[r2SCAN+rVV10] SrPdTeO6 (P312): atomic volume = 13.9 Å³/atom
[r²SCAN] CoBa2Ag2O2Se2 (#139): highest magnetic moment on any atom = 2.44 Bohr magnetons; vs experimental value: ordered moment = 3.97 μB (for Co, 5 K, powder neutron diffraction)
[r²SCAN] LiCo5 (P-62m): atomic volume = 10.7 Å³/atom
[r²SCAN] RbGdHgS3 (Cmcm): total magnetic moment per atom = 0.00 Bohr magnetons per atom
[r²SCAN] K2CsSb (#225): E_form = -0.57 eV per atom
[r2SCAN+rVV10] AgFeCl3 (C2221): total magnetic moment per atom = 0.00 Bohr magnetons per atom
[HSE06] BiLi3N2 (#164): calculated bandgap = 1.04 eV
[r2SCAN+U, with Eu²⁺ and U = 5 eV] MgEu2F6 (#147): r2SCAN+U energy of the lowest unoccupied 4f state = 15.2 eV, position of the highest occupied 4f level (r2SCAN+U) = 4.2 eV
[r²SCAN] Ti4Fe4H (I4/mmm): E_form = -0.23 eV per atom
[HSE06] K3O2H (#161): calculated direct gap Eg^dir = 3.17 eV
[r2SCAN+rVV10] Cd2Sr3As4 (#12): total magnetic moment per atom = 0.00 Bohr magnetons per atom
[r²SCAN] BaCaF4 (P4/mmm): total magnetic moment per atom = 0.00 Bohr magnetons per atom
[r²SCAN] K2TlBi (Fm-3m): atomic volume = 36.6 Å³/atom
[r²SCAN] FeU2Si (#140) (remark: the magnetic order is undecided): total magnetic moment per atom = 0.77 Bohr magnetons per atom
[r²SCAN] CoF4 (#217): atomic volume = 15.7 Å³/atom
[HSE06] Mn4Sb2Te (I-4m2): calculated bandgap = 1.06 eV
[r²SCAN] YPtGa2 (Cmcm), no spin: ρ_calc = 9.60 g/cm^3, cohesive energy Ec = 4.89 eV per atom, total DOS at the Fermi energy = 0.347 per eV per atom
[r2SCAN+rVV10] Cu3La3As4 (#12): ρ_calc = 6.85 g/cm^3, energy above the lowest-energy combination of other phases = 42 meV atom⁻¹, cohesive energy Ec = 4.83 eV per atom, total DOS at the Fermi energy = 0.06 per eV per atom
[PBE] V2CrO3 (#123): G-modulus = 148 GPa, elastic modulus = 369 GPa
[r²SCAN] ZnMn2As4 (#227): ρ_calc = 5.73 g/cm^3, energy above the lowest-energy combination of other phases = 161 meV atom⁻¹, cohesive energy Ec = 2.96 eV per atom, total DOS at the Fermi energy = 0.33 per eV per atom
[HSE06] CsRbP3 (Fmmm): calculated direct gap Eg^dir = 1.40 eV
[r²SCAN] AgLiS (#36): atomic volume = 23.1 Å³/atom
[r²SCAN] TiIrGa (Pnma): atomic volume = 15.2 Å³/atom
[r²SCAN] AlLaSrO4 (#63): calculated direct gap Eg^dir = 3.58 eV
[r2SCAN+U] MnCoMg2O4 (#160): ρ_calc = 4.79 g/cm^3, energy above the lowest-energy combination of other phases = 21 meV atom⁻¹
[r²SCAN] Nb3C2N (#164): ρ_calc = 7.90 g/cm^3, energy above the lowest-energy combination of other phases = 69 meV atom⁻¹, cohesive energy Ec = 7.36 eV per atom, total DOS at the Fermi energy = 0.38 per eV per atom
[r2SCAN+rVV10] Tl2GeTe3 (#14): atomic volume = 32.4 Å³/atom
[PBE] SnPtTb (#189): ρ_calc = 11.83 g/cm^3, energy above the lowest-energy combination of other phases = -134 meV atom⁻¹, total DOS at the Fermi energy = 0.33 per eV per atom
[r2SCAN+U] PdMn2Cs4F12 (#141): total magnetic moment per atom = 0.00 Bohr magnetons per atom
[r²SCAN] MgSr (#221): total magnetic moment per atom = 0.00 Bohr magnetons per atom
[rev-vdW-DF2] cubic TiCs2I6: ρ_calc = 4.82 g/cm^3, energy above the lowest-energy combination of other phases = -51 meV atom⁻¹
[r²SCAN] CoY2Ge4 (#38): E_form = -0.65 eV per atom